DFT results

- sulphur dioxide (space group Aea2): LDA average electron effective mass 1.61 m₀
- HfTiRh6 (space group P4/mmm), -1.2% biaxial strain in the (001) plane: r2SCAN average volume per atom 14.3 Å3/atom
- As₂SSe₂ (space group R3̄m): HSE06+D3 calculated minimum direct band gap 0.959 eV
- AuCuIn₂Ni₂ (space group Cmmm), ε_[001] = +1.5%, uniaxial: r2SCAN average volume per atom 17.2 Å3/atom
- AlNb₄Ti₅ (space group P4/mmm): PET-OMAD-S (machine-learned potential) elastic stiffness coefficient c44 11.07 GPa, νH 0.437, aggregate compressional wave velocity VP 4.616 km s⁻¹, transverse elastic wave velocity in the polycrystal 1.541 km s⁻¹, elastic-constant Debye temperature TD 204.4 K
- Ge₂Pd (space group C2/m): r2SCAN average volume per atom 17.5 Å3/atom
- FHMg (space group Pmn2₁): HSE06 calculated band gap 6.04 eV
- Mo₂PtSe₈V (space group P2/m): HSE06 (remark: doubtful) highest spin moment of any atom 1.810 Bohr magnetons
- InPt₂U₂ (space group P4/mbm): HSE06 (remark: not the ground state) net spin moment 0.89 Bohr magnetons per atom
- AgAu₃In₂Sn₃ (space group P3m1): vdW-DF-C09 average volume per atom 23.5 Å3/atom
- CuF₄Pb (space group C2/m): WC (remark: doubtful: a missing or small moment may come from starting with too little spin, or none) net spin moment 0.00 Bohr magnetons per atom
- Ba₂FeO₆Ru (space group Fm3̄m): r2SCAN heat of formation -2.22 eV/atom
- Ge4Sb2S7 (space group R-3m), -3% uniaxial strain along [1-100]: r2SCAN+rVV10 (remark: doubtful: the gap is so narrow that the bands may be inverted) orientationally averaged effective hole mass (harmonic average) 0.210 m₀
- InKMo₂O₈ (space group P3̄m1): PET-MAD-S 1.6 (machine-learned potential) average volume per atom 17.8 Å3/atom [measured: InKMo2O8 (Pnma): volume 15.81 Å³/atom (diffraction)]
- Mg₃PbS₆Zn₂ (space group P1): PET-OMAD-S (machine-learned potential) average volume per atom 21.9 Å3/atom
- O₈PbSrZr₃ (space group Cm): HSE06 calculated minimum direct band gap 4.924 eV